Computed values

| Formula | Space group | Case | Functional | Result | lab value |
|---|---|---|---|---|---|
| NiAg | R-3m | +1% biaxial strain in the (11-20) plane | GGA-PBEsol | calculated bandgap 0.00 eV | - |
| GeSb₂STe₃ | - | 2D slab | GGA-PBE | average in-plane Young's modulus of the sheet 79.94 N/m | - |
| nickeline (NiAs) | P63/mmc | at 2.5 GPa | PET-MAD-S 1.6 (machine-learned potential) | volume per atom 13.8 Å3/atom | NiAs (P63/mmc) at ambient pressure: volume 14.07 Å³/atom (diffraction) |
| diamond-cubic Ge | Fd-3m | P = 1.5 GPa | LDA | unit-cell parameter a 5.594 angstrom; ρ_calc 5.510 g cm⁻³; nearest-neighbor distance averaged over all atoms 2.422 angstrom | Ge (Fd-3m) at ambient pressure: a = 5.66 Å (298 K), density 5.327 g/cm³ (298 K, given as specific gravity) |
| Al₅P₄Sb | I-4 | - | RPBE | orientationally averaged effective hole mass (harmonic average) 0.339 m₀ | - |
| alpha-MoCl₃ | - | under biaxial strain of -2.4% in the (001) plane | rVV10 | largest on-site spin moment 1.190 Bohr magnetons; strain energy Es 7.875 meV/atom; average of the two in-plane principal stresses (tension taken as positive) -2.418 GPa | - |
| hafnium tungsten oxide HfWO₅ | I4mm | - | GGA-PBE | formation enthalpy -2.62 eV atom⁻¹ | - |
| Co₃PtGeSi₃ | R3 | - | GGA-PBEsol | formation enthalpy -0.51 eV atom⁻¹ | - |